Computed values

compound  space group  case  method  remark  result  lab value
TlAs (thallium arsenide)  Pm-3m  -  SevenNet-0 (machine-learned potential)  -  E_f 0.3 eV per atom  -
Ag2SeBr6  Fm-3m  -  SCAN  -  electron effective mass m* 0.31 m₀  -
CdZnO2 (cadmium zinc oxide)  P4mm  lattice fixed to that of CdSnO2  optB86b-vdW  doubtful  density of states within about 0.4 eV of the Fermi energy 0.138 states/eV per atom  -
PbSrZr2O6 (lead strontium zirconium oxide)  Amm2  lattice fixed to that of BaSrZr2O6  HSE06@PBE  -  calculated direct band gap 5.066 eV  -
V-Pt-Ni compound VPt2Ni  P21/m  -  DFT-PBE  -  largest on-site spin moment 0.010 μ_B  -
HfSi3C2Ge2  P3m1  -  SCAN  doubtful: it includes the strain energy of another functional's geometry  E_f 0.1 eV per atom  -
In2GaAs2Sb  P-3m1  -  WC  doubtful: it includes the strain energy of another functional's geometry  E_f 0.0 eV per atom  -
Al8Te2Se3S3  Cm  -  rev-vdW-DF2  -  E_f -0.7 eV per atom  -
CaPd2As2 (calcium palladium arsenide)  I4/mmm  (001) in-plane biaxial strain of -1.5%  DFT-PBEsol  -  density of states within about 0.2 eV of the Fermi energy 0.386 states/eV per atom; total energy per atom referenced to zero strain 3.103 meV per atom; average in-plane stress (tensile positive) -1.740 GPa  -
Al2AgCu  P-6m2  on the lattice of Co2AgCu  DFT-r2SCAN  -  density of states within about 0.2 eV of the Fermi energy 0.288 states/eV per atom; avg. Fermi velocity vF 8.737 10⁵ m/s  -
CAsH6F  -  nanosheet  DFT-r2SCAN  -  calculated direct band gap 5.224 eV  -
alpha-Si3N4  -  (11-20) in-plane biaxial strain of +3%  DFT-PBEsol  -  electron effective mass m* 0.46 m₀  Si3N4 (amorphous): electron mass 0.5 m_e (film, approximate value)
phenacite-type Ge3N4  -  ε_[0001] = +3%, uniaxial  DFT-PBE  -  electron effective mass m* 0.20 m₀  -
h-BN  P63/mmc  +3% uniaxial strain along [1-100]  GFN1-xTB (tight binding)  -  total energy per atom referenced to zero strain 19.19 meV per atom; uniaxial stress (+ tensile, − compressive) 22.08 GPa  -
β-TeO3  -  (0001) in-plane biaxial strain of -3%  DFT-PBEsol  -  volume per atom 11 Å3/atom  unstrained TeO3 (R-3c): volume 11.35 Å³/atom (diffraction)
Rh-Cu-Al compound Rh3Cu3Al2  R-3m  external pressure of 2 GPa  DFT-PBE  -  volume per atom 13 Å3/atom  -
TaNbO5 (tantalum niobium oxide)  Pm  (001) in-plane biaxial strain of -1.6%  DFT-PBEsol  -  longest Nb–X distance (X = first-shell neighbor) 2.257 angstrom; strain perpendicular to the (001) plane 1.046 %  -
Lu2GeSiO7  Pm  -  HSE06@PBE  -  calculated direct band gap 5.911 eV  -
MgCl2 (magnesium chloride)  -  nanosheet  HSE06@PBE  -  calculated energy gap 7.5 eV  -
YCu2InO4 (yttrium copper indium oxide)  P-3m1  -  MACE-MPA-0 (machine-learned potential)  -  volume per atom 15 Å3/atom  -
LaIn3  Pm-3m  -  DFT-r2SCAN  -  volume per atom 27 Å3/atom  -
YScAlN3 (yttrium scandium aluminum nitride)  P3m1  -  AM05  -  calculated energy gap 0.3 eV  -
In  I41/amd  -  TPSS  -  calculated energy gap 0.0 eV  In (I4/mmm): band gap 0 eV (a metal, no gap)
In4PAs3  Cmm2  (100) in-plane biaxial strain of +3.6%  GFN1-xTB (tight binding)  -  total energy per atom referenced to zero strain 18.50 meV per atom; average in-plane stress (tensile positive) 3.033 GPa  -